DFT results

YbCl2 in Pbca
functional: GGA-PBE
a: 6.732 Å
length of lattice vector b: 13.221 Å
c: 6.946 Å
observed: a = 6.7, b = 13.18, c = 6.96 Å (diffraction, on the paper's own axes)

intermetallic CeNi₂Al₃ in P6/mmm
functional: rev-vdW-DF2
μ_spin(Ce): 0.00 μ_B

rutile FeF₂
functional: r²SCAN
shear modulus of a randomly oriented polycrystal: 34.1 GPa
E_iso: 92.5 GPa
Poisson coefficient ν in the isotropic approximation: 0.357
elastic stiffness coefficient c11: 122 GPa
elastic stiffness coefficient c12: 97.2 GPa
elastic stiffness coefficient c13: 90.8 GPa
observed: C11 = 126.5 GPa (1.5 K), C12 = 98.7 GPa (at 1.5 K), C13 = 88.81 GPa (298 K)

LaIn3 in Pm-3m
functional: rVV10
compressional wave velocity vp: 3.42 km s⁻¹
shear sound velocity: 1.89 km s⁻¹
Debye temperature θD: 206 K
observed: Debye temperature = 170 K (AuCu3 type, calorimetric, fit to heat capacity over 7-300 K)

hcp Cd in P6₃/mmc
functional: GGA-PBE
shear modulus of a randomly oriented polycrystal: 14.0 GPa
E_iso: 37.7 GPa
Poisson coefficient ν in the isotropic approximation: 0.349
elastic stiffness coefficient c11: 80.0 GPa
elastic stiffness coefficient c12: 43.6 GPa
elastic stiffness coefficient c13: 30.0 GPa
observed: shear modulus = 24.1 GPa, Young's modulus = 55 GPa (hcp, average), Poisson's ratio = 0.3 (isotropic), C11 = 115.2 GPa (hcp, single crystal, 300 K, adiabatic), C12 = 39.72 GPa (hcp, single crystal, 300 K, adiabatic), C13 = 41 GPa (hexagonal, single crystal, 298 K)

intermetallic YAl₂ in Fd-3m
functional: MS2
V/N: 20.1 Å^3/atom

SbAs in R3m
functional: r²SCAN
V/N: 26.7 Å^3/atom
observed: SbAs (R-3m): volume = 25.35 Å³/atom (diffraction)

K2S in Fm-3m
functional: r²SCAN
a: 7.406 Å
observed: a = 7.39 Å (fluorite, X-ray diffraction)

3R-ZrCl₂
functional: revTPSS
remark: it relaxed far from the starting structure
calculated smallest direct gap: 1.63 eV

potassium gold tin sulfide (K₂Au₂SnS₄) in P-1
functional: GGA-PBE
a: 7.496 Å
length of lattice vector b: 8.466 Å
c: 9.527 Å
α: 71.13 degrees
β: 81.99 degrees
interaxial angle gamma: 68.06 degrees

YAH (YAlO₃)
functional: r2SCAN+D4
E_form: -3.57 eV atom⁻¹
observed: YAlO3 (perovskite, Pnma): formation enthalpy = -1813.4 kJ/mol (298 K)

silver tungsten oxide (Ag₂WO₄) in Pnn2
functional: r2SCAN, harmonic
remark: without LO-TO splitting
highest optical phonon frequency at Γ: 890 cm^-1
observed: Ag2WO4 (Fd-3m): highest zone-centre phonon = 912 cm⁻¹ (powder, micro-Raman)

η-TiNi₃
functional: AM05
V/N: 11.2 Å^3/atom
observed: volume = 11.67 Å³/atom (diffraction)

ZrSeS in P3m1
functional: r2SCAN0
V/N: 25.5 Å^3/atom

titanium bromide (TiBr₂) in P-3m1
functional: r²SCAN
a: 3.830 Å
c: 6.534 Å
observed: a = 3.629, c = 6.492 Å (CdI2 type)

Ti₂InC MAX phase
functional: rVV10
remark: without LO-TO splitting
highest optical phonon frequency at Γ: 610 cm^-1